Computed values

Formula & Symmetry & System & Functional & Remark & Calculated bandgap [eV] & observed \\
\hline
GaO$_{6}$Sc$_{3}$ & R3 & ε$_{biax}$ = +1% in the (0001) plane & HSE06 hybrid DFT & - & 6.00 & - \\
silver indium ditelluride & R$\bar{3}$m & - & r²SCAN+D4 & - & 0.00 & AgInTe2 (chalcopyrite, I-42d): band gap = 0.96 eV \\
BrCsGeI$_{2}$ & P4/mmm & - & DFT (PBEsol) & - & 0.29 & - \\
RbNaF2 & R-3m & on the lattice of CsNaF2 & HSE06@PBE & - & 7.22 & - \\
sodium metaniobate & R3m & ε$_{biax}$ = +2.4% in the (11$\bar{2}$0) plane & HSE06@PBE & - & 4.28 & unstrained NaNbO3 (Pbcm): band gap = 3.4 eV (approximate typical value) \\
BiLa$_{2}$O$_{6}$Ru & R3 & at a pressure of 2.5 GPa & HSE06 hybrid DFT & - & 0.00 & - \\
SnGe3 & P-4m2 & +2% biaxial strain in the (100) plane & r2SCAN meta-GGA & - & 0.00 & - \\
SSeSn & R3m & - & PBE0@PBE & - & 1.84 & SSeSn (alloy, P-3m1): band gap = 1.59 eV (nanostructure, diffuse reflectance) \\
ordered GaTe$_{0.25}$Se$_{0.25}$S$_{0.5}$ & P3m1 & - & GW (G0W0 from PBEsol) & - & 1.16 & - \\
CaCu5-type Cu$_{5}$Y & - & ε$_{biax}$ = -1.5% in the (0001) plane & DFT (PBEsol) & - & 0.00 & - \\
Al$_{7}$Ni & P$\bar{6}$m2 & ε$_{biax}$ = +0.75% in the (0001) plane & DFT (PBE) & - & 0.00 & - \\
HfTi3O8 & Cm & - & HSE06 hybrid DFT & - & 3.45 & - \\
tetragonal strontium hafnium oxide & - & - & PBE0@PBE & - & 6.56 & SrHfO3 (cubic perovskite, Pm-3m): band gap = 6.1 eV \\
4H-GeC & P63mc & - & PBE0@PBE & - & 3.61 & - \\
N$_{3}$NbTa$_{2}$ & P$\bar{6}$ & - & r²SCAN+rVV10 & - & 0.00 & - \\
wurtzite AlN & P63mc & -4.5% biaxial strain in the (11-20) plane & GW (G0W0 from PBE) & - & 6.03 & unstrained AlN (P63mc): band gap = 6.1 eV \\
Co$_{3}$Cu & P$\bar{6}$m2 & - & DFT (PBEsol) & - & 0.00 & - \\
LiAg2 & P6/mmm & - & PBE+D3(BJ) & - & 0.00 & - \\
4H-carborundum & - & +3.6% biaxial strain parallel to (0001), zero out-of-plane strain & PBE0@PBE & - & 3.57 & unstrained SiC (4H, P63mc): band gap = 3.2 eV (298 K) \\
O$_{2}$SnZn & P3m1 & cell parameters taken from HgZnO$_{2}$ & optB86b-vdW & - & 0.15 & - \\
ordered Ga$_{0.5}$Al$_{0.5}$P$_{0.25}$As$_{0.75}$ & P$\bar{4}$m2 & ε$_{biax}$ = -1% in the (001) plane & HSE06@PBE & - & 1.81 & - \\
rock-salt LaP & Fm-3m & +2.4% biaxial strain in the (001) plane & PBE0 & doubtful: the step to a band edge, which was taken from another method's bands, may not hold here & 0.82 & - \\
C$_{3}$Ta$_{2}$Zr & P$\bar{3}$m1 & - & AM05 & - & 0.00 & - \\
lead(II) metasilicate & Pm$\bar{3}$m & +1.6% biaxial strain parallel to (111), zero out-of-plane strain & HSE06@PBE & - & 2.15 & - \\
Cd2HfSnO6 & P4/m & - & mBJ & - & 3.07 & - \\
calcium dichloride & Fm$\bar{3}$m & ε$_{biax}$ = +1% in the (001) plane & GW (G0W0 from PBE) & - & 7.74 & unstrained CaCl2 (Pnnm): band gap = 10.5 eV (single crystal, XPS and quantum yield) \\
CuAu-ordered Ga$_{0.5}$Al$_{0.5}$N & - & ε$_{biax}$ = -1.5% in the (110) plane & HSE06@PBE & - & 4.03 & - \\
Ba$_{2}$Bi$_{2}$O$_{5}$ & P2$_{1}$/c & - & HSE06@PBE & - & 2.97 & - \\
Cu$_{2}$FeGeTe$_{4}$ & I$\bar{4}$2m & at a pressure of 4 GPa & rVV10 & - & 0.00 & - \\
ordered Ge$_{0.625}$Si$_{0.375}$ & P3m1 & - & AM05 & - & 0.33 & - \\
BeCGeTe & I2$_{1}$2$_{1}$2$_{1}$ & ε$_{biax}$ = -1.5% in the (010) plane & DFT (PBEsol) & - & 0.00 & - \\
proustite (silver orthothioarsenite) & - & ε$_{biax}$ = -3.6% in the (0001) plane & DFT (PBE) & - & 0.94 & unstrained Ag3AsS3 (R3c): band gap = 2.0 eV (approximate) \\